- Fr2ZnF5 (P4/mmm), +1% uniaxial strain along [110]: HSE06 hybrid DFT lowest optical phonon at the zone centre (negative if imaginary) 39.16 cm⁻¹
- MgPt2ScY (I-4m2), +1.5% biaxial strain in the (001) plane: N12-SX density of states within about 0.2 eV of the Fermi level 0.553 states/eV per atom
- rock-salt aluminum nitride, -3.6% biaxial strain in the (001) plane: DFT (PBEsol) (remark: without LO-TO splitting) highest zone-center phonon frequency 611 cm-1; vs measured: AlN (F-43m): highest zone-centre phonon 646 cm⁻¹ (film, infrared spectroscopic ellipsometry)
- CdInPSe (R3m): PBEsol on HSE06 bands + SOC hole mobility at 300 K (in the basal plane) 126.0 cm²/(V s), hole mobility at 300 K (along c) 60.12 cm²/(V s), hole mobility at 300 K (along the stress) 60.12 cm²/(V s), hole mobility at 300 K (across the stress, on average) 126.0 cm²/(V s)